PBE+D3(BJ) gives a sheet of I8MgPb3 [P2/m] (1L) an electron affinity of 3.51 eV.
PBEsol predicts that a sheet of In2STe (remark: doubtful) has an electron affinity of 4.14 eV.
r2SCAN predicts that a sheet of Ga4SSeTe2 [Pm] (2 layers thick) (remark: doubtful) has an electron affinity of 4.15 eV.
PBE0@PBE gives a (110) film of MgO2Zn (~8 Å thick ({100} of the parent cubic lattice)) an electron affinity of 2.54 eV.
PBE predicts that a (001) film of OsSe2 (osmium diselenide) (~9 Å thick, outermost Se replaced by Te) has an electron affinity of 4.24 eV.
LDA predicts that a sheet of HfSSe [P3m1] (2 layers thick) has an electron affinity of 5.35 eV.
In experiments on HfO2 (phase not stated), the electron affinity is 2.7 eV. PBE predicts that rutile hafnium oxide(001) (8.1 Å slab) has an electron affinity of 2.10 eV.
PBEsol predicts that N2ScY(010) [C2/m] (6.6 Å slab) has an electron affinity of 2.17 eV.
LDA gives a sheet of Ge2S5Sc2 [P-3m1] (1L) an electron affinity of 5.31 eV.
In the lab, PbTe (Fm-3m) shows an electron affinity of 4.6 eV. TPSS predicts that B1 lead telluride(001) (16.1 Å slab) has an electron affinity of 3.62 eV.
revPBE gives the (111) face of Na2Te (sodium telluride) [Fm-3m] (8.2 Å slab) an electron affinity of 1.63 eV.
PBE gives the (11-20) surface of Sn2Si3C4Ge [P3m1] (6.9 Å film) an electron affinity of 4.37 eV.
HSE06@PBE predicts that a (010) film of LaYO3 (lanthanum yttrium oxide) (about 8 Å thick, orientation given in the ordered crystal's axes, with lutetium in place of the outermost lanthanum) has an electron affinity of 1.70 eV.
PBE gives CGe4Si5(100) [Imm2] (7.5 Å slab) an electron affinity of 4.66 eV.
LDA predicts that a sheet of SnBeS2 [Cm] (1 layer) (remark: doubtful) has an electron affinity of 4.64 eV.
r2SCAN+rVV10 gives a sheet of GaInSSe [R3m] (4 layers thick) (remark: doubtful) an electron affinity of 3.92 eV.
When GeS (Pnma) is measured, the electron affinity is 4.11 eV (photoemission ionisation energy minus band gap). rev-vdW-DF2 gives a sheet of orthorhombic germanium monosulfide [Pnma] (2 layers thick) an electron affinity of 3.68 eV.
LDA gives a sheet of gray arsenic (2 layers thick) an electron affinity of 4.09 eV.
LDA gives SSeZn2(010) [Pmc21] (20.5 Å slab) an electron affinity of 4.18 eV.
HSE06@PBE predicts that zircon-type hafnium silicate(110) (11.7 Å slab) has an electron affinity of 2.91 eV.
LDA predicts that a sheet of GeSb4SnTe8 [Cm] (1L) (remark: doubtful) has an electron affinity of 4.96 eV.
PBEsol predicts that a sheet of TiCrBr6 has an electron affinity of 4.91 eV.
PBE0@PBE predicts that CN4Si2(100) [Aea2] (13.8 Å slab) has an electron affinity of 1.97 eV.
PBE gives MgO2Pb(100) [P4/nmm] (6.4 Å slab) an electron affinity of 3.37 eV.
PBE predicts that the (101) face of InTe (indium monotelluride) [I4/mcm] (8.1 Å slab) has an electron affinity of 4.00 eV.
PBE+D3(BJ) predicts that a sheet of Hf2S4Se2Zr [C2/m] (1L) has an electron affinity of 5.12 eV.
r2SCAN+SOC predicts that hexagonal diamond tin(0001) (d_slab = 3.8 Å, hydrogen termination) has an electron affinity of 4.10 eV.
HSE06@PBE predicts that 3C-silicon carbide(110) (d_slab = 4.6 Å, hydrogen termination) has an electron affinity of 2.18 eV.
LDA predicts that the (001) face of high-temperature clinoenstatite (magnesium metasilicate) (7.4 Å slab) has an electron affinity of 3.20 eV.
r2SCANh gives Mg2S3SeZn2(11-20) [P3m1] (3.9 Å slab) an electron affinity of 2.67 eV.
revPBE predicts that As3Ga5P2(010) [Cm] (3.9 Å slab) has an electron affinity of 3.38 eV.
HSE06@PBE gives the (010) surface of Ga2AlAs3 [Imm2] (12.1 Å film) an electron affinity of 3.97 eV.